DFT results

1. BaYAgSe₃ [Cmcm, No. 63], under biaxial strain of +1% in the (001) plane: DFT-r2SCAN maximum first-shell bond length around silver 2.657 Å, out-of-plane strain ε⊥ for the (001) orientation -0.555 %
2. L12 Fe3Ga [Pm-3m], +1.5% uniaxial strain along [111]: DFT (LDA) N(E) within ~0.2 eV of EF 0.741 states/eV per atom, average Fermi velocity 2.577 10⁵ m/s, near-EF spin polarization 6.64 %, largest single-site spin moment (m_max) 2.199 μ_B, strain-induced change in total energy 2.577 meV per atom, uniaxial stress (tension positive) 4.975 GPa; vs experimental value: unstrained Fe3Ga (Fm-3m): ordered moment = 1.7 μB (for Fe)
3. silicon diselenide [P6₃/mmc, No. 194]: rev-vdW-DF2 volumetric mass density 5.041 g cm⁻³, mean nearest-neighbor separation 2.577 Å, lattice parameter along the a axis 3.513 Å, unit-cell parameter c 11.47 Å, minimum pair distance r_min around Si sites 2.577 Å; vs experimental value: SiSe2 (phase not stated): density = 3.665 g/cm³
4. Mg₂HfBiO₆ [R3, No. 146], under biaxial strain of -2.4% in the (0001) plane: DFT-PBEsol N(E) within ~0.2 eV of EF 0.476 states/eV per atom, strain-induced change in total energy 13.43 meV per atom, mean in-plane stress (negative in compression) -7.457 GPa
5. anhydrous copper nitroprusside (FeCuC₅N₆O): WC largest single-site spin moment (m_max) 0.619 μ_B
6. Ta3W2Mo3 [Imm2], +1% biaxial strain in the (010) plane, other dimensions held: DFT-PBEsol calculated energy band gap 0.00 eV
7. PbSi₅ [Fmm2, No. 42], under uniaxial strain of -2% in the [100] direction: DFT-PBEsol volume per atom 23.9 Å^3/atom
8. HfZr3Se6Te2 [P3m1], at 4.5 GPa: LDA (VWN) N(E) within ~0.4 eV of EF 0.257 states/eV per atom
9. La2Au3AlSn4 [P-4m2]: mTASK N(E) within ~0.2 eV of EF 0.218 states/eV per atom
10. fcc iron: MS2 (remark: doubtful: the cell isn't fully relaxed) net magnetization 2.05 μB per atom; vs experimental value: Fe (fcc, Fm-3m): saturation moment per atom = 2.5 μB (film, metastable fcc, epitaxial, high-spin, lattice constant 3.65 A)
11. Y₂Hf₃NbRh₆ [I4mm, No. 107]: DFT-r2SCAN heat of formation -0.82 eV/atom
12. Rb₂AgBiBr₆ [Fm3̄m, No. 225], ε = +2% along [111], all other strain components zero: DFT-r2SCAN mean nearest-neighbor separation 3.056 Å, minimum distance from Ag to its nearest neighbors 2.818 Å, maximum first-shell bond length around silver 2.818 Å
13. MoCo₂Ti [I4/mmm, No. 139]: RPA@r2SCAN (remark: doubtful: it includes the strain energy of another functional's geometry) heat of formation 0.01 eV/atom
14. FeSi-type RuSi [P213]: N12-SX calculated energy band gap 0.87 eV; vs experimental value: band gap = 0.26 eV (electrical transport)
15. fluorite-type AuIn₂, under biaxial strain of -1.5% in the (110) plane: HISS+SOC volume per atom 22.8 Å^3/atom; vs experimental value: unstrained AuIn2 (Fm-3m): volume = 22.91 Å³/atom (diffraction)
16. Ag3Sn5 [Pmmm]: r2SCAN+SOC volume per atom 23.3 Å^3/atom
17. Mg₃S₂Te [P3̄m1, No. 164], under uniaxial strain of -1% in the [112̄0] direction: DFT-PBEsol strain-induced change in total energy 0.690 meV per atom, uniaxial stress (tension positive) -1.032 GPa
18. NpP [P-6m2]: DFT-HSE06 N(E) within ~0.2 eV of EF 0.277 states/eV per atom, near-EF spin polarization 97.74 %, largest single-site spin moment (m_max) 3.614 μ_B, relative energy (rocksalt phase = 0) 392.2 meV per atom; vs experimental value: NpP (Fm-3m): ordered moment = 2.2 μB (for Np)
19. Hf₅Ag₃ [P4/mmm, No. 123]: N12 heat of formation -0.02 eV/atom
20. ordered AgSnSi₀.₅Ge₀.₅Se₄ [C2, No. 5]: DFT-r2SCAN calculated energy band gap 0.00 eV
21. Au3Ga3Se4Te2, sheet, on the lattice of In3Ga3Se4Te2: PBEsol+D3(BJ) N(E) within ~0.2 eV of EF 0.334 states/eV per atom
22. ordered Cd₀.₈Zn₀.₂S [I4̄m2, No. 119]: rSCAN (remark: doubtful) optical constant k at λ = 589 nm 0.273
23. Ti₂ZrMoSe₈ [P2/m, No. 10]: SevenNet-l3i5 (machine-learned potential) (remark: doubtful: it includes the strain energy of another functional's geometry) heat of formation -0.99 eV/atom
24. CrMnCo4Al2 [P4/mmm]: DFT-r2SCAN N(E) within ~0.2 eV of EF 0.655 states/eV per atom, near-EF spin polarization 73.20 %, Voigt–Reuss–Hill shear modulus 112.5 GPa, Young's modulus (Voigt–Reuss–Hill average) 285.1 GPa, single-crystal elastic constant C11 390.9 GPa, single-crystal elastic constant C12 64.24 GPa